DFT results

Pb2ZrTiO6 (#123) by TM -> threshold energy for strong absorption (10 per micrometer) 3.048 eV, 589 nm reflectivity 25.37 %, index of refraction at 589 nm 3.030, extinction coefficient κ (λ = 589 nm) 0.005, index of refraction at 193 nm 2.315, extinction coefficient κ (λ = 193 nm) 2.013; vs expt.: PbZr0.5Ti0.5O3 (alloy, P4mm): refractive index 2.54 (film, ellipsometry at 633 nm)
Sr4PbSnS6 (#12) by sX-LDA -> threshold energy for strong absorption (10 per micrometer) 2.209 eV, 589 nm reflectivity 30.09 %, index of refraction at 589 nm 3.429, extinction coefficient κ (λ = 589 nm) 0.074, index of refraction at 193 nm 1.396, extinction coefficient κ (λ = 193 nm) 1.274
cinnabar-type CdTe by HSE12s -> threshold energy for strong absorption (10 per micrometer) 2.912 eV, 589 nm reflectivity 31.62 %, index of refraction at 589 nm 3.550, extinction coefficient κ (λ = 589 nm) 0.255, index of refraction at 193 nm 1.501, extinction coefficient κ (λ = 193 nm) 2.405; vs expt.: CdTe (zincblende, F-43m): refractive index 2.6 (infrared)
HfSn4S4Se6 (#156) by HSE12 -> threshold energy for strong absorption (10 per micrometer) 2.721 eV, 589 nm reflectivity 27.11 %, index of refraction at 589 nm 3.172, extinction coefficient κ (λ = 589 nm) 0.036, index of refraction at 193 nm 2.727, extinction coefficient κ (λ = 193 nm) 2.159
Bi2GeN2O2 (#164) by mTASK -> threshold energy for strong absorption (10 per micrometer) 3.122 eV, 589 nm reflectivity 21.98 %, index of refraction at 589 nm 2.765, extinction coefficient κ (λ = 589 nm) 0.021, index of refraction at 193 nm 1.878, extinction coefficient κ (λ = 193 nm) 1.634
epsilon-Bi2O3, +2% uniaxial strain along [100] by DD-RSH-CAM -> threshold energy for strong absorption (10 per micrometer) 4.630 eV, 589 nm reflectivity 14.38 %, index of refraction at 589 nm 2.222, extinction coefficient κ (λ = 589 nm) 0.000, index of refraction at 193 nm 2.619, extinction coefficient κ (λ = 193 nm) 1.312; vs expt.: unstrained Bi2O3 (monoclinic, P21/c): refractive index 2.45 (at 589 nm, only one index listed)
alpha-PbO2-type SnO2 (#60), +1.2% uniaxial strain along [001] by r²SCAN -> threshold energy for strong absorption (10 per micrometer) 4.050 eV, 589 nm reflectivity 13.11 %, index of refraction at 589 nm 2.135, extinction coefficient κ (λ = 589 nm) 0.027, index of refraction at 193 nm 2.261, extinction coefficient κ (λ = 193 nm) 0.628; vs expt.: unstrained SnO2 (tetragonal, P42/mnm): refractive index 1.997 (293 K)
LiAlSe2 (#25) by PBEsol -> threshold energy for strong absorption (10 per micrometer) 3.874 eV, 589 nm reflectivity 19.45 %, index of refraction at 589 nm 2.578, extinction coefficient κ (λ = 589 nm) 0.001, index of refraction at 193 nm 2.516, extinction coefficient κ (λ = 193 nm) 1.782
NaYSSe (R3m), +4.5% shear strain between [0001] and [1-100] by r²SCAN -> threshold energy for strong absorption (10 per micrometer) 3.329 eV, 589 nm reflectivity 18.66 %, index of refraction at 589 nm 2.521, extinction coefficient κ (λ = 589 nm) 0.000, index of refraction at 193 nm 2.264, extinction coefficient κ (λ = 193 nm) 1.710
BaCu2Se2 (Pnma), +3% biaxial strain in the (001) plane by M06-HF -> threshold energy for strong absorption (10 per micrometer) 7.319 eV, 589 nm reflectivity 12.93 %, index of refraction at 589 nm 2.123, extinction coefficient κ (λ = 589 nm) 0.000, index of refraction at 193 nm 2.533, extinction coefficient κ (λ = 193 nm) 0.000
Rb2Ag2ZrSe4 (#21) by PBE0 -> threshold energy for strong absorption (10 per micrometer) 4.095 eV, 589 nm reflectivity 14.83 %, index of refraction at 589 nm 2.253, extinction coefficient κ (λ = 589 nm) 0.000, index of refraction at 193 nm 1.926, extinction coefficient κ (λ = 193 nm) 1.273
CoTiCl6 (R-3), on the lattice of MnTiCl6 by r²SCAN -> threshold energy for strong absorption (10 per micrometer) 2.080 eV, 589 nm reflectivity 27.31 %, index of refraction at 589 nm 3.094, extinction coefficient κ (λ = 589 nm) 0.517, index of refraction at 193 nm 1.560, extinction coefficient κ (λ = 193 nm) 0.559